DFT results

RaSiO3 [P-1] / r2SCAN / bulk modulus 62 GPa
V2SiO4 [Fd-3m], temperature: 300 / r2SCAN+U / share of the heat-carrying phonons' scattering that is by four-phonon collisions at 300 K by the Boltzmann equation in r2SCAN+U 3.0 % / free path beyond which half of the heat is carried at 300 K by the Boltzmann equation in r2SCAN+U 102.9 nm
As2SeS2 [Pmn21] / r2SCAN+rVV10 / volume 26.8 Å³/atom
MgSi8C8 [R-3m] / r2SCAN / formation energy -0.25 eV/atom
Pr6OsTe2 [P-62m] / linear response in r2SCAN / electron-phonon coupling λ 0.78
lead hafnium oxide (PbHfO3) [I4/m] / r2SCAN / formation energy -2.69 eV/atom
AlW2O6 [P42/mnm] / r2SCAN / bulk modulus 286 GPa
ScHO [P63mc] / r2SCAN+rVV10 / theoretical band gap 2.43 eV
CsScHf7O16 [P1], (100) surface / r2SCAN / surface energy 0.84 J/m2
TlPb4LaSe6 [I41/amd], temperature: 600, bands: hse06, carriers: holes, doping: 19 / phonons at Γ and the response to a field (r2SCAN+rVV10) / static permittivity, as AMSET was given it 82.6 / polar phonon's effective energy 16 meV
Cs3KSe4 [Immm], (112) surface / r2SCAN+rVV10 / ionization energy 3.64 eV
Cs2ZrTe3 [Cmcm] / r2SCAN / volume 46.0 Å³/atom
rhombohedral yttrium oxide fluoride / r2SCAN / volume 13.1 Å³/atom; vs experiment: volume 13.10 Å³/atom (diffraction)
La2Nb12W3O37 [C2/m] / PBEsol / formation energy -2.65 eV/atom
Cd3ZnS4 [I-42m] / r2SCAN / density 4.63 g/cm³ / energy above competing phases 9 meV/atom / cohesive energy 2.91 eV/atom
Li2PdSn [F-43m], spin-orbit: if heavy / the Boltzmann equation for a metal (r2SCAN, scaled by Ziman's formula, with PBEsol's spin-orbit correction) / phonon-limited resistivity at 77 K by Ziman's formula in r2SCAN, with any correction for spin-orbit coupling 1.48 μΩ cm
LaMg5Sb9Se9S11 [Cm], (001) surface plane / r2SCAN / surface energy 0.10 J/m2
orthorhombic YFO / HSE06, on the structure from r2SCAN+U / electronic permittivity 4.97
Gd2Mn2Ni5Cu3 [P2/m], (001) surface plane / r2SCAN / surface energy 1.74 J/m2
SrZn2Sb2 [P-3m1] / r2SCAN, with independent particles / film's extinction coefficient k at 365 nm 2.96 / film's refractive index n at 365 nm 3.46
Li2NiGa3 [P-3m1] / r2SCAN / bulk modulus 75 GPa
Ca2Tm5S8 [I4/mmm], (110) surface / r2SCAN / surface energy 0.62 J/m2
Ag3AuSb4Te4 [Pc], temperature: 600, bands: hse06, carriers: holes, doping: 19 / strained cells' levels (r2SCAN, without spin-orbit coupling) / holes' deformation potential 2.9 eV
KTlTa2O6 [Fm-3m] / r2SCAN / shear modulus 125 GPa / Young's modulus 313 GPa